[rev-vdW-DF2] monoclinic WMo₂S₃Se₃ (Cm), 2D sheet, 1-layer (remark: doubtful): ionization potential (IP) = 5.77 eV
[HSEsol] tetragonal Ga₃As₂Sb (I4̄m2), (1 0 0) surface plane, 10.3 Å thick layer: ionization potential (IP) = 5.10 eV
[DFT-PBEsol] rock-salt KCl (Fm-3m), (001) surface, 15.6 Å film: ionization potential (IP) = 6.25 eV [experiment: KCl (Fm-3m): ionisation energy 8.72 eV (photoelectric threshold)]
[HSEsol] NaLi2Sc3N3Cl3 (Cm), (010) surface, 5.0 Å film: ionization potential (IP) = 5.52 eV
[PBE+D3(BJ)] rhombohedral MoS₂, 2D sheet, 2-layer-thick film (remark: doubtful): ionization potential (IP) = 5.35 eV [experiment: MoS2 (2H monolayer, P63/mmc): ionisation energy 6.02 eV (monolayer, UPS)]
[DFT-PBEsol] rhombohedral LaAlO₃ (R3̄c), (112̄0) surface plane, 5.4 Å thick layer: ionization potential (IP) = 5.87 eV
[PBE0@PBE] β-Ge₃N₄, (0001) surface plane, 7.8 Å thick layer: ionization potential (IP) = 7.18 eV
[HSE06@PBE] monoclinic InGaAlP₃ (Cm), (0 1 0) surface plane, 6.0 Å thick layer: ionization potential (IP) = 5.92 eV
[DFT-PBE] trigonal Al₂GaP₂As (P3m1), (112̄0) surface plane, 7.9 Å thick layer: ionization potential (IP) = 5.46 eV
[DFT (LDA)] orthorhombic ordered W₀.₅Mo₀.₅Se₂ (Pmma), 2D sheet, 2-layer-thick film: ionization potential (IP) = 5.29 eV
[HSE06@PBE] 1T-HfS2 (P-3m1), sheet, 3 layers: ionization potential (IP) = 6.86 eV
[DFT (r2SCAN)] T2-MgAl₂C₂, (101̄1) surface plane, 10.5 Å thick layer: ionization potential (IP) = 3.66 eV
[PBE0@PBE] GaN, (10-10) film, about 8 Å thick, with B for the outermost Ga: ionization potential (IP) = 7.14 eV
[DFT-PBE] AlGa₅Te₃Se₃, 2D sheet (remark: doubtful): ionization potential (IP) = 5.26 eV
[PBE0@PBE] monoclinic ordered ZrS₀.₅Se₁.₅ (Cm), 2D sheet, 2-layer-thick film: ionization potential (IP) = 6.54 eV
[RPBE] TiO2 (Pnma), (010) surface, 7.5 Å film: ionization potential (IP) = 7.58 eV [experiment: TiO2 (phase not stated): ionisation energy 7.3 eV]
[DFT (r2SCAN)] rhombohedral ordered In₀.₆Ga₀.₄P₀.₆As₀.₄ (R3m), (112̄0) surface plane, 6.1 Å thick layer: ionization potential (IP) = 5.36 eV
[LAK] LiAlO2 (P41212), (001) surface, 6.3 Å film: ionization potential (IP) = 6.69 eV
[DFT-PBEsol] Zn3S2Se (Imm2), (010) surface, 17.3 Å film: ionization potential (IP) = 5.76 eV
[DFT-PBEsol] Cd2ZnS2Se (Imm2), (100) surface, 6.1 Å film: ionization potential (IP) = 5.82 eV
[DFT-PBEsol] In2Ga2AlAs5 (R3m), (11-20) surface, 4.1 Å film: ionization potential (IP) = 5.29 eV
[PBE+D3] BiSbSTe2 (R3m), sheet, 3 layers (remark: doubtful): ionization potential (IP) = 4.55 eV
[DFT (LDA)] Sb2Te3 (Pnma), sheet, 2 layers: ionization potential (IP) = 4.66 eV
[DFT (r2SCAN)] orthorhombic Ga₂AlAsSb₂ (Imm2), (0 1 0) surface plane, 8.6 Å thick layer: ionization potential (IP) = 4.88 eV